DFT results

At the HSE06@PBE level, the (100) face of stishovite (silica) (No. 136) (d$_{slab}$ = 12.7 Å) shows a calculated lowest direct bandgap of 6.548 eV. Experiment gives bulk SiO2 (P42/mnm) an optical gap of 8.75 eV (single crystal, 290 K, optical absorption threshold). According to PET-OMat-S (machine-learned potential), B2 RuTi (Pm-3m) has a ΔE$_{f}$ of -0.7 eV/atom. In the lab, it shows a formation enthalpy of -154 kJ/mol (calorimetry). According to PET-MAD-S 1.6 (machine-learned potential), PbF2 (Fm-3m) has a ΔE$_{f}$ of -2.6 eV/atom. As measured, it has a formation enthalpy of -675.99 kJ/mol (beta, 298.15 K). At the PBE+D3(BJ) level, a 2D form of rhombohedral bismuth telluride (No. 166) (number of layers: 3) shows an electron affinity (EA) of 4.5 eV. As measured, Bi2Te3 (R-3m) has an electron affinity of 5.2 eV. At the DFT (LDA) level, the (001) surface of TaW2 (Fmmm) (20.2 Å film) (remark: doubtful: it includes the strain energy of another functional's geometry) shows an E$_{surf}$ of 3.6 J/m². At the r²SCAN+D3(BJ)-ATM level, a 2D form of tin disulfide shows an electron affinity (EA) of 5.1 eV. According to DFT-PBEsol, 2H-WSSe has a calculated max. energy gap near E$_{F}$ of 0.759 eV and a calculated occupied-unoccupied gap of 0.759 eV. In the lab, WSSe (P3m1) shows an optical gap of 1.84 eV (film, 1 layer, photoluminescence band centre). According to DFT-PBEsol, monoclinic yttrium niobate(010) (d$_{slab}$ = 16.4 Å) has an IP of 7.1 eV. At the rev-vdW-DF2 level, hexagonal InScS$_{3}$(10-10) (No. 194) (d$_{slab}$ = 10.8 Å) (remark: doubtful: it includes the strain energy of another functional's geometry) shows an E$_{surf}$ of 0.6 J/m². At the DFT (LDA) level, MnP-type palladium monosilicide(001) (No. 62) (d$_{slab}$ = 6.0 Å) shows a density of states N(E) averaged over approximately E$_{F}$ ± 0.2 eV of 0.467 states/eV per atom. According to DFT-PBEsol, manganese aluminum boride MAB phase(100) (d$_{slab}$ = 7.2 Å) has an E$_{surf}$ of 3.5 J/m². At the DFT-PBEsol level, oxygen incorporated on the nitrogen sublattice (ON) in δ′-niobium nitride (No. 194) (on 1 of 18 sublattice sites) shows an energy of substitution of -0.7 eV. At the rSCAN level, a neutral hydrogen interstitial defect (H$_\text{i}$) in orthorhombic titanium monosilicide (No. 65) (32-atom simulation cell) shows a density of states N(E) averaged over approximately E$_{F}$ ± 0.4 eV of 0.535 states/eV per atom. At the DFT-PBE level, trigonal SnGe(10-10) (No. 164) (7.6-Å-thick slab passivated with hydrogen) shows a slab thickness between the outermost non-H nuclei of 5.268 Å and a shortest distance between non-H atoms of 2.489 Å. According to PBE+D3(BJ), a neutral Se vacancy (site 2 of 7) in W4SSe7 (P3m1) (36-atom cell, from the pure elements) has a ΔE$_{f}$ of 3.1 eV. At the r²SCAN+rVV10 level, chlorine incorporated on the selenium sublattice (ClSe) (next to 1 Sn and 2 Ti) in monoclinic TiSn$_{2}$S$_{4}$Se$_{2}$ (No. 8) (doped with 25% chlorine) (remark: doubtful) shows a net spin magnetic moment per cell of 0.109 μB and a largest atomic spin magnetic moment of 0.037 μB.